compound	symmetry	observed	theory	r2SCAN Reuss-averaged bulk modulus at 300 K [GPa]
ZB gallium arsenide	-	bulk modulus 75.5 GPa	r2SCAN, Reuss's bound at 300 K	70.4
hexagonal BNb5Si3	P63/mcm	-	r2SCAN, Reuss's bound at 300 K	205.5
orthorhombic Ca2PrSi4	Immm	-	r2SCAN, Reuss's bound at 300 K	65.2
fergusonite gadolinium niobate	-	bulk modulus 164 GPa (powder, high-pressure X-ray diffraction)	r2SCAN, Reuss's bound at 300 K	128.5
rhombohedral Ba2Hf7O16	R-3	-	r2SCAN, Reuss's bound at 300 K	189.7
orthorhombic Al6Pd5	Immm	-	r2SCAN, Reuss's bound at 300 K	143.2
Ti5Si4	P41212	-	r2SCAN, Reuss's bound at 300 K	144.8
cubic Al7Cu16Tm6	Fm-3m	-	r2SCAN, Reuss's bound at 300 K	103.7
cubic Al5O12Sc3	Ia-3d	-	r2SCAN, Reuss's bound at 300 K	185.1
BiSc3Te2	R-3m	-	r2SCAN, Reuss's bound at 300 K	62.2
Co2ZrAl	Fm-3m	-	r2SCAN, Reuss's bound at 300 K	143.5
BeZnGe2As4	I-42m	-	r2SCAN+rVV10, Reuss's bound at 300 K	73.7